Computed values

LaTeF (P4/nmm) | PBE+D3(BJ) | calculated minimum direct band gap 0.444 eV
HfZr2S6(11-20) surface (P-3m1), t_film = 7.0 Å | LDA | electron affinity (EA) 4.85 eV
LiRuGa2(110) surface (Fm-3m), t_film = 8.6 Å | PBE | surface energy 0.93 J/m2
ordered Zr0.5Ti0.5S1.5Se0.5 (P3m1), Cl substituting for Se (ClSe), 1-in-4 replacement | LDA (remark: doubtful) | total spin magnetic moment of the cell 0.001 μB | largest atomic spin magnetic moment 0.000 μB
NbAs (I41md) | PBEsol | unit cell dimension a 3.443 Å | unit-cell parameter c 11.61 Å | density 8.103 g/cc | ⟨d_NN⟩ 2.605 Å | minimum interatomic distance 2.605 Å; vs experiment: a = 3.453, c = 11.672 Å, density 7.93 g/cm³ (tetragonal)
Ti4CN3 (Cmmm) | optB86b-vdW | density of states within about 0.4 eV of the Fermi energy 0.377 states/eV per atom
BiSbTe3, free-standing 2D crystal | HSEsol | VBM depth below vacuum 5.48 eV
cubic perovskite barium titanate, neutral O monovacancy (VO), 40-site supercell, all Δμ = 0 relative to the elemental phases | rSCAN (remark: doubtful: it includes the strain energy of another functional's geometry) | defect formation enthalpy ΔH_f 5.81 eV